DFT results

PBEsol run on Ni2LaPC (space group Cmcm) finished: Debye temperature Θ_D from the average sound velocity = 453.5 K
r2SCAN+SOC run on AlPtRuMg (space group F-43m) finished: density of states within about 0.2 eV of the Fermi energy = 0.297 states/eV per atom, Fermi-surface average of v_F = 8.097 10⁵ m/s
r2SCAN run on Mg2Mn2S3Te (space group Pm) finished: average distance from the Mg site to its 3 nearest neighbors = 2.524 angstrom
LDA (VWN) run on YGe (space group P21/m) finished: density of states within about 0.4 eV of the Fermi energy = 0.536 states/eV per atom
PBEsol run on NaCl-type barium oxide, +0.5% (001) biaxial strain (remark: doubtful: two programs disagree under PBEsol; without LO-TO splitting) finished: ω_max(Γ) = 111 cm^-1 [observed: unstrained BaO (Fm-3m): highest zone-centre phonon 146 cm⁻¹ (infrared TO mode)]
r2SCAN+SOC run on PtNiNb (space group C2/c), (001)-plane biaxial strain: +4.5%, cell clamped out of plane finished: density of states within about 0.2 eV of the Fermi energy = 0.739 states/eV per atom
r2SCAN run on TiZnBi (space group I4/mmm) (remark: without LO-TO splitting) finished: ω_max(Γ) = 261 cm^-1
optPBE-vdW run on Au2CaSrAs2 (space group Imm2) finished: theoretical band gap E_g = 0.00 eV